Simulation summary

formula, space group, system, functional, remark, result, measured
MgAuSn, P63mc, on the lattice of YAuSn, r²SCAN, -, density of states N(E) averaged over approximately E_F ± 0.2 eV 0.491 states/eV per atom; isotropically averaged Drude plasma energy 6.146 eV; free-carrier plasma energy in the ab plane 5.949 eV; c-axis unscreened plasma energy 6.522 eV; ρ_0λ averaged over transport directions 11.54 10⁻¹⁶ Ω m²; (ρλ)_ab 12.81 10⁻¹⁶ Ω m², -
tetragonal LaLiSi₃, #107, -, PBEsol+SOC, -, density of states N(E) averaged over approximately E_F ± 0.2 eV 0.372 states/eV per atom, -
trigonal SrZn₂Sb₂, #164, lattice fixed to that of CaZn₂Sb₂, r²SCAN, doubtful, density of states N(E) averaged over approximately E_F ± 0.2 eV 0.017 states/eV per atom, -
trigonal TaWSi, #156, lattice fixed to that of TaNbSi, GGA-PBEsol, -, density of states N(E) averaged over approximately E_F ± 0.2 eV 0.541 states/eV per atom; average Fermi velocity 5.822 10⁵ m/s; isotropically averaged Drude plasma energy 5.565 eV; free-carrier plasma energy in the ab plane 5.509 eV; c-axis unscreened plasma energy 5.676 eV; ρ_0λ averaged over transport directions 10.03 10⁻¹⁶ Ω m², -
tetragonal NbCo₂Cu, #123, -, GGA-PBEsol, -, density of states N(E) averaged over approximately E_F ± 0.2 eV 0.657 states/eV per atom; average Fermi velocity 1.712 10⁵ m/s; arithmetic mean of the Voigt and Reuss shear moduli 65.89 GPa; Young's modulus (Voigt–Reuss–Hill average) 179.8 GPa; C11 277.0 GPa; C12 246.8 GPa, -
D022 NbAl3, I4/mmm, -2% uniaxial strain along [110], WC, -, density of states N(E) averaged over approximately E_F ± 0.2 eV 0.131 states/eV per atom, -
W2IrCu, Pmm2, on the lattice of W2IrPt, DFT-LDA, -, density of states N(E) averaged over approximately E_F ± 0.2 eV 0.673 states/eV per atom; average Fermi velocity 3.924 10⁵ m/s, -
cubic MgCNi₃, #221, "(001)-plane biaxial strain: -3.6%, cell clamped out of plane", GGA-PBEsol, -, density of states N(E) averaged over approximately E_F ± 0.2 eV 0.817 states/eV per atom; isotropically averaged Drude plasma energy 3.568 eV; free-carrier plasma energy in the ab plane 3.582 eV; c-axis unscreened plasma energy 3.541 eV; ρ_0λ averaged over transport directions 10.25 10⁻¹⁶ Ω m²; (ρλ)_ab 10.37 10⁻¹⁶ Ω m², "unstrained MgCNi3 (Pm-3m): plasma energy = 2.11 eV (polycrystal, 300 K, Drude-Lorentz fit to infrared conductivity)"